Simulation summary

Formula; Symmetry; System; Functional; Remark; Result; experimental value
B20 RuGe; -; -; evGW0; -; computed band gap 0.32 eV; band gap 0.15 eV (B20 cubic, ceramic, electrical resistivity)
Mg₃O₂(OH)₂; P3̄m1; -; r²SCAN+rVV10; -; net moment 0.00 μB per atom; -
Cd₄MnTe₅; I4̄m2; -; r²SCAN+rVV10; -; energy of formation -0.52 eV per atom; -
chalcopyrite copper aluminium ditelluride; -; (112) face; r2SCAN meta-GGA; may be polar; surface energy 0.52 J/m²; -
ZnInPSe; R3m; (112̄0) face; r²SCAN+rVV10; -; ionization potential 5.66 eV; -
sodium metaborate (NaBO₂); R3̄c; -; r2SCAN meta-GGA; -; energy of formation -2.44 eV per atom; formation enthalpy -975.7 kJ/mol (298 K)
SrPd₄Si; P6/mmm; -; r2SCAN meta-GGA; -; energy of formation -0.68 eV per atom; -
CaCuP; P6₃/mmc; (0001) face; r2SCAN meta-GGA; -; surface energy 1.23 J/m²; -
CuMg₂InS₄; I4̄2m; -; AFQMC on cohesion (against r²SCAN); -; correction by AFQMC to the cohesive energy 0.03 eV per atom; -
ScFeGe; P6̄2m; -; r²SCAN+DMFT at 600 K with a fixed double counting, paramagnetic; -; "paramagnet's gap by DMFT 0.0 eV; largest instantaneous local moment along one axis by DMFT 2.11 μB; paramagnet's largest lasting local moment along one axis by DMFT 1.27 μB"; -
Na₂CrF₄; P2₁/c; -; HSE06 hybrid DFT; -; energy of formation -2.83 eV per atom; -
Sc₂SnSb; Cmcm; -; r2SCAN meta-GGA; -; "phonon-limited resistivity at 300 K along the best direction in r2SCAN 24.37 μΩ cm; ratio of the highest to the lowest resistivity by direction in r2SCAN 2.57; phonon-limited resistivity at 77 K by Ziman's formula in r2SCAN 6.28 μΩ cm; rise of the phonon-limited resistivity with temperature at 300 K in r2SCAN 0.359 % per K; Drude lifetime of the electrons at 300 K in r2SCAN 18.7 fs; plasma energy in r2SCAN 2.62 eV"; -